{"formula": "YSc₂N₃", "sg": "I4/mmm, tetragonal", "case": "(110) face, 6.9-Å-thick slab", "xc": "DFT (PBEsol)", "electron affinity [eV]": 3.2}
{"formula": "ScGeSbTe4", "sg": "R3m", "case": "sheet, 1 layer", "xc": "DFT-LDA", "remark": "doubtful", "ionization energy [eV]": 5.0}
{"formula": "MoP", "sg": "P3m1, trigonal", "case": "neutral molybdenum vacancy defect (Vac_Mo), supercell size: 36 atoms", "xc": "DFT-LDA", "density of states within about 0.4 eV of the Fermi level [states/eV per atom]": 0.411}
{"formula": "Y2Al3As2", "case": "(001) film, about 14 Å thick (on the ordered crystal's own axes), with P for the outermost As", "xc": "DFT (PBEsol)", "work function [eV]": 3.5}
{"formula": "ZrSiN2F2", "sg": "Fdd2", "case": "(010) surface, 9.8 Å film", "xc": "HSE06@PBE", "ionization energy [eV]": 7.0}
{"formula": "CaMg₂CdN₂I₂", "sg": "Cmm2, orthorhombic", "xc": "PET-OMat-S (machine-learned potential)", "volume [Å³/atom]": 25}
{"formula": "Al₂Cu", "sg": "P3̄m1, trigonal", "case": "(101̄0) face, 7.5-Å-thick slab", "xc": "DFT (PBE)", "mean distance to the nearest neighbour [Å]": 2.496, "distance between the film's outermost nuclei [Å]": 6.194, "shortest distance between two atoms [Å]": 2.485}
{"formula": "Mg4ZnO5", "sg": "I4/mmm", "xc": "revPBE+D3(BJ)", "mean electron mass [m_e]": 0.35}
{"formula": "SbPbAsO6", "sg": "P312", "case": "(11-20) surface, 5.2 Å film", "xc": "DFT (r2SCAN)", "surface energy [J/m2]": 0.7}
{"formula": "CuAu-ordered Ga2SbAs", "sg": "P-4m2", "measured": "GaAs0.5Sb0.5 (alloy, F-43m): band gap 0.81 eV", "xc": "WC", "calculated band gap [eV]": 0.0}
{"formula": "Ge₂SSe", "sg": "Pmc2₁, orthorhombic", "case": "2D slab, 2 monolayers", "xc": "optB86b-vdW", "remark": "doubtful", "electron affinity [eV]": 3.6}
{"formula": "LaCoSi", "case": "(100)-oriented slab, approximately 8 Å thick, indexed in the ordered unit cell, with As on the outermost Si sites", "xc": "hybrid DFT (HSE06)", "work function [eV]": 2.6}
{"formula": "GeSb2Se2Te2", "sg": "R3m", "xc": "hybrid DFT (HSE06)", "remark": "doubtful: the step to a band edge, which was taken from another method's bands, may not hold here", "calculated band gap [eV]": 0.3}
{"formula": "In₂CS", "sg": "P3m1, trigonal", "xc": "MACE-MPA-0 (machine-learned potential)", "bulk modulus [GPa]": 41}
{"formula": "C54 TiSi2", "sg": "Fddd", "case": "(010) surface, 10.3 Å film", "measured": "TiSi2 (Fddd): work function 4 eV", "xc": "DFT-LDA", "work function [eV]": 4.8}
{"formula": "TaRu", "sg": "R-3m", "case": "(11-20) surface, 7.3 Å film", "xc": "MACE-MPA-0 (machine-learned potential)", "surface energy [J/m2]": 2.3}
{"formula": "Ge2SiC3", "sg": "Cm", "case": "(010) surface, 9.6 Å film", "xc": "DFT (PBE)", "surface energy [J/m2]": 1.1}
{"formula": "ScSbSe₂Te", "case": "2D slab", "xc": "DFT (PBE)", "remark": "doubtful", "electron affinity [eV]": 4.7}
{"formula": "ZnSnS₂", "sg": "R3m, rhombohedral", "case": "2D slab, 2 monolayers", "xc": "PBE0@PBE", "remark": "doubtful", "electron affinity [eV]": 3.8}
{"formula": "Ga4Al2P3SbAs2", "sg": "Cm", "xc": "DFT (PBE)", "energy of formation [eV/atom]": -0.4}
{"formula": "InGaAl₂N₄", "sg": "I4̄, tetragonal", "case": "neutral gallium vacancy defect (Vac_Ga), supercell size: 40 atoms", "xc": "PBE+D3(BJ)", "net spin moment of the cell [μB]": 3, "largest spin moment on one atom [μB]": 0.702}
{"formula": "Al2PBi", "sg": "R-3m", "case": "Hf substituting for Al, under -1.2% of biaxial strain in the (0001) plane, 5.56% Hf", "xc": "DFT (PBEsol)", "lattice constant a [Å]": 3.646, "lattice constant c [Å]": 21.08, "mean distance from the doped site to its 3 nearest neighbours [Å]": 2.558, "change in volume per atom [%]": -0.207}
{"formula": "Al₆PAs₅", "sg": "P3m1, trigonal", "case": "neutral aluminum vacancy defect (Vac_Al) (site 1 of 6), 36-atom cell, chemical potentials of the pure elements", "xc": "LAK", "remark": "doubtful: it includes the strain energy of another functional's geometry", "defect formation energy [eV]": 4.5}
{"formula": "Si₃Ge₅", "sg": "P4̄3m, cubic", "xc": "DFT-LDA", "volume [Å³/atom]": 21}
{"formula": "Mo2Se2TeS", "case": "sheet", "xc": "DFT (r2SCAN)", "work function [eV]": 5.1}
{"formula": "rock-salt CaO", "sg": "Fm-3m", "measured": "volume 13.97 Å³/atom (293 K, diffraction)", "xc": "DFT-LDA", "volume [Å³/atom]": 13}
{"formula": "SiSn", "sg": "Ama2", "xc": "DFT (PBE)", "density of states within about 0.4 eV of the Fermi level [states/eV per atom]": 0.396}
{"formula": "SnGeSTe", "sg": "R3m, rhombohedral", "xc": "HSE06@PBE", "calculated gap between filled and empty levels [eV]": 0.175}
{"formula": "W2Mo2SeTe7", "sg": "Pm", "case": "neutral W vacancy (next to 1 Se, 5 Te and 2 W), 24-atom cell, from the pure elements", "xc": "rVV10", "defect formation energy [eV]": 1.1}
{"formula": "FeCl2", "sg": "P42/mnm", "case": "(100) surface, 8.9 Å film", "xc": "DFT-LDA", "remark": "not the ground state", "work function [eV]": 5.7}
{"formula": "thortveitite-type Cd2As2O7", "sg": "C2/m", "measured": "a = 6.945, b = 9.037, c = 4.853 Å (X-ray diffraction, on the paper's own axes)", "xc": "DFT (PBE)", "lattice constant a [Å]": 7.118, "lattice constant b [Å]": 9.247, "lattice constant c [Å]": 4.955}
{"formula": "TaMoS₂Te₂", "sg": "P6̄m2, hexagonal", "case": "neutral molybdenum vacancy defect (Vac_Mo), supercell size: 24 atoms", "xc": "PBE+D3(BJ)", "density of states within about 0.4 eV of the Fermi level [states/eV per atom]": 0.836}